Calculated properties

Task: estimate the rev-vdW-DF2 result for Ge2BiGaTe5 [P3m1] (under uniaxial strain of +3% in the [1-100] direction).
Answer: uniaxial tensile stress (negative in compression) 0.888 GPa

Task: estimate the PBE result for Ni3PSn2Cl [R3m].
Answer: DOS within ~0.2 eV of EF 0.491 states/eV per atom

Task: estimate the r2SCAN result for Hg3Cd3Mg2Se8 [P222].
Answer: calculated minimum vertical band gap 0.829 eV

Task: estimate the PBE result for Ga2InLuO6 [P-3m1] (same cell size and shape as ScInGa2O6).
Answer: calculated VBM–CBM gap 1.76 eV

Task: estimate the PBEsol result for Co3Rh [R-3m] (remark: doubtful).
Answer: cell length c 24.39 Å

Q: What does GFN1-xTB (tight binding) give for PbSi4C5 [R3m]?
A: The C13 is 74.47 GPa, the C33 is 399.4 GPa, the C44 is 90.88 GPa, the Poisson's ratio νH in the Hill approximation is 0.240, the polycrystalline longitudinal sound velocity is 8.050 km/s and the shear sound speed (polycrystalline) is 4.710 km/s.

Q: What does MACE-MPA-0 (machine-learned potential) give for Fe4TaCa [F-43m] (biaxially strained by +2% in the (001) plane)?
A: The cell volume per atom is 14.8 A^3/atom.

Task: estimate the MACE-MPA-0 (machine-learned potential) result for GaAl4As4Bi [R3m] (remark: without LO-TO splitting).
Answer: highest Γ-point phonon frequency 345 cm-1

Q: What does PBEsol give for Pb2SSe [R-3m]?
A: The cell volume per atom is 27.0 A^3/atom.

Task: estimate the PBE0@PBE result for WMoSe4 [P-6m2].
Answer: calculated VBM–CBM gap 1.86 eV
In the lab, Mo0.5W0.5Se2 (monolayer, P63/mmc) shows an optical gap of 1.65 eV (monolayer, 12 K, photoluminescence).

Q: What does PET-OMat-S (machine-learned potential) give for AlTlPAs [Pmm2] (under an applied pressure of 1 GPa)?
A: The cell volume per atom is 25.3 A^3/atom.

Task: estimate the r2SCAN result for ordered Hf0.5Zr0.5N [R3m].
Answer: calculated VBM–CBM gap 0.00 eV

Q: What does PBEsol give for InSb (indium antimonide) (biaxially strained by +1.5% in the (001) plane) (remark: without LO-TO splitting)?
A: The highest Γ-point phonon frequency is 173 cm-1.
As measured, unstrained InSb (zincblende, F-43m) has a highest zone-centre phonon of 179.6 cm⁻¹ (300 K, polarized micro-Raman).

Task: estimate the PBEsol result for Fe6HfGe6 [P6/mmm].
Answer: DOS within ~0.4 eV of EF 0.893 states/eV per atom, spin polarisation in the vicinity of the Fermi level -24.25 % and largest on-site spin moment 1.846 μB
As measured, Fe6HfGe6 (P6/mmm) has an ordered moment of 1.9 μB (for Fe, powder neutron diffraction at low temperature).

Task: estimate the PBE result for wurtzite aluminum antimonide [P6_3mc] (remark: doubtful).
Answer: εs 13.0
When AlSb (zincblende, F-43m) is measured, the static permittivity is 11.

Task: estimate the optB88-vdW result for rock salt hafnium carbide (biaxially strained by +0.5% in the (110) plane).
Answer: calculated VBM–CBM gap 0.00 eV